Calculated properties

formula	symmetry	case	method	result	expt.
Pd2 Se3 Te1	P2₁	-	DFT-PBEsol	lattice constant a 6.261 Å; lattice constant b 6.251 Å; lattice constant c 6.270 Å; density 7.814 g/cm³; mean distance to the nearest neighbour 2.560 Å; β of the conventional cell 90.91 °	-
Pb₂ZrTiO₆ (PZT 50/50)	Pmm2	F-for-O substitution (F_O) (next to 2 Ti), on 1 of 24 sublattice sites	DFT (r2SCAN)	calculated widest gap near the Fermi level 2.768 eV; calculated gap between filled and empty levels 0.000 eV	-
Mo2 Ta2 W1(010) surface	Fmmm	6.9 Å thick	DFT-PBEsol	density of states within about 0.2 eV of the Fermi level 0.976 states/eV per atom	-
alpha-zirconium(112̄0) surface	P6₃/mmc	8.1 Å thick	DFT (r2SCAN)	calculated band gap 0.0 eV	bulk Zr (P63/mmc): band gap = 0 eV (a metal, no gap)